Crystal  Space group  Case  Method  Calculated VBM–CBM gap [eV]  lab value
B5N3PAs  Imm2  -  GW (G0W0@HSE06)  1.61  -
rhombohedral rubidium hexafluoroiridate(V) (RbIrF₆)  R3̄m  -  HSE  1.91  -
InAl6Sb3As4  C2/m  at 2 GPa  HSE  0.00  -
orthorhombic Ga₅Sb₃Te₃  Pmm2  -  r²SCAN  0.30  -
trigonal Ga₃InAsSb₃  P3m1  -  HSE  0.00  -
Sc3NiAu2  P4/mmm  -  SCAN  0.00  -
orthorhombic ordered GaP₀.₅As₀.₅  Pmn2₁  -  GGA-PBEsol  1.03  GaP0.5As0.5 (alloy, F-43m): band gap 2.0 eV (300 K)
TaAl3  Pm-3m  -  HISS+SOC  0.00  TaAl3 (I4/mmm): band gap 0 eV (metallic, no gap)
monoclinic Pb₄Sr₂Te₅S  C2/m  -  DD-RSH-CAM  1.64  -
AgPS  Pnma  -  HSE  0.86  -
Sc2GaN3  Immm  +2.4% biaxial strain in the (001) plane, other dimensions held  rev-vdW-DF2  0.87  -
tetragonal ordered BaSe₀.₇₅Te₀.₂₅  I4/mmm  +1% uniaxial strain along [110]  PBE0  3.30  -